First-principles data

r2SCAN meta-GGA run on Al3B2P4O16(PO4) in I-4 finished: V/N = 13 Å^3/atom
r2SCAN meta-GGA run on cadmium(II) carbonate in R3m finished: V/N = 11 Å^3/atom; vs experimental value: CdCO3 (R-3c): volume = 11.39 Å³/atom (diffraction)
r2SCAN meta-GGA run on TlGa2F7 in I4/mmm finished: V/N = 12 Å^3/atom
r2SCAN meta-GGA run on LuTiTaB6 in P6mm, no spin finished: V/N = 9 Å^3/atom
r2SCAN+U+rVV10 run on Mn2FeCl6 in Pbcn finished: V/N = 21 Å^3/atom
r2SCAN meta-GGA run on MgCo2Ni2B4 in P42mc finished: V/N = 9 Å^3/atom
DFT (PBE) run on aluminium metaborate in I41md finished: V/N = 39 Å^3/atom
r2SCAN meta-GGA run on HfFeGe in Pnma finished: V/N = 16 Å^3/atom